NiSi2 [Fm-3m], +4.5% shear strain between [110] and [001]
functional: optB88-vdW
remark: without LO-TO splitting
highest phonon wavenumber at q = 0 (without LO–TO splitting): 317 1/cm

orthorhombic MoB2 (molybdenum diboride) [Pmmn, no. 59]
functional: MACE-MPA-0 (machine-learned potential)
remark: without LO-TO splitting
highest phonon wavenumber at q = 0 (without LO–TO splitting): 687 1/cm

trigonal Al3Co2 [P-3m1, no. 164]
functional: HSE06
remark: without LO-TO splitting
highest phonon wavenumber at q = 0 (without LO–TO splitting): 385 1/cm

2H-carborundum, +0.75% isotropic strain within the (11-20) plane
functional: GGA-PBEsol
remark: without LO-TO splitting
highest phonon wavenumber at q = 0 (without LO–TO splitting): 811 1/cm
lab value: unstrained SiC (3C (zinc blende), F-43m): highest zone-centre phonon 797.5 cm⁻¹ (292 K, FTIR reflectance)

monoclinic SiO2 (silicon dioxide) [C2, no. 5], -2.4% biaxial strain in (010), no Poisson relaxation
functional: HSE06
remark: without LO-TO splitting
highest phonon wavenumber at q = 0 (without LO–TO splitting): 1242 1/cm
lab value: unstrained SiO2 (P42/mnm): highest zone-centre phonon 966.2 cm⁻¹ (Raman)

tetragonal Ga2ScYN4 [P4/mmm, no. 123], with the lattice vectors of YScIn2N4
functional: r²SCAN
remark: without LO-TO splitting
highest phonon wavenumber at q = 0 (without LO–TO splitting): 519 1/cm

cubic InAu3 [Pm-3m, no. 221]
functional: PET-OMat-S (machine-learned potential)
remark: without LO-TO splitting
highest phonon wavenumber at q = 0 (without LO–TO splitting): 122 1/cm

hexagonal RbIBr2 (rubidium dibromoiodate) [P6_3/mmc, no. 194]
functional: MACE-MPA-0 (machine-learned potential)
remark: without LO-TO splitting
highest phonon wavenumber at q = 0 (without LO–TO splitting): 223 1/cm